According to PBE+D3(BJ), S$_{5}$Se$_{3}$Sn$_{4}$ in No. 156 ((0001) plane strained biaxially by +0.8%) has an average volume per atom of 23.9 Å³ per atom.
At the SevenNet-l3i5 (machine-learned potential) level, Ta2Mo3C5 in P-6m2 shows an average volume per atom of 10.8 Å³ per atom.
According to DFT-PBEsol, wurtzite gallium nitride (at 12 GPa) has an average volume per atom of 10.7 Å³ per atom. Experiment gives GaN (P63mc) at ambient pressure a volume of 11.52 Å³/atom (diffraction).
At the DFT (LDA) level, Cd$_{2}$SSe$_{3}$Sn$_{2}$ in No. 160 shows an average volume per atom of 23.1 Å³ per atom.
According to DFT (LDA), Ga$_{2}$In$_{2}$SeTe$_{3}$ in No. 42 (at 6 GPa) has an average volume per atom of 23.6 Å³ per atom.
According to DFT (LDA), B$_{2}$CoNi in No. 123 has an average volume per atom of 7.4 Å³ per atom.
At the PBE+D3(BJ) level, O$_{8}$Sn$_{3}$Zn$_{2}$ in No. 12 (at 3 GPa) shows an average volume per atom of 12.5 Å³ per atom.
According to DFT-r2SCAN, Ge$_{3}$O$_{8}$Si in No. 65 ((100) plane strained biaxially by +1.5%) has an average volume per atom of 9.2 Å³ per atom.
According to GFN1-xTB (tight binding), Co$_{4}$NiSi$_{10}$ in No. 166 has an average volume per atom of 13.9 Å³ per atom.
According to DFT (LDA), C$_{2}$GeTa in No. 156 (P3m1 chemical order, 12% hetero-pairs) has an average volume per atom of 12.6 Å³ per atom.
According to PET-OMat-S (machine-learned potential), CoS$_{2}$Se$_{2}$V$_{2}$ in No. 8 ((001) plane strained biaxially by +0.5%) has an average volume per atom of 15.8 Å³ per atom.
According to DFT-PBEsol, Fe2SnSi in P-6m2 (at 9 GPa) has an average volume per atom of 13.9 Å³ per atom.